Calculated properties

DFT-HSE06 predicts that ZrTiO4 (Pmc21, no. 26) (cell parameters taken from TiGeO4) has a computed minimum direct band gap of 4.954 eV. In the lab, unstrained ZrTiO4 (alloy, Pbcn) shows a band gap of 3.65 eV (diffuse reflectance at room temperature).
DFT-r2SCAN predicts that Ir4P4Te3S (R3) (-1.5% biaxial strain in the (0001) plane) has a computed minimum direct band gap of 1.638 eV.
rev-vdW-DF2 gives trigonal elemental selenium a computed minimum direct band gap of 0.625 eV. Experiment gives Se (P3121) a smallest direct gap of 1.95 eV (at an unstated temperature).
optB88-vdW predicts that Ba2HFI2 (P-4m2, no. 115) (cell parameters taken from Ba2HFBr2) has a computed minimum direct band gap of 3.755 eV.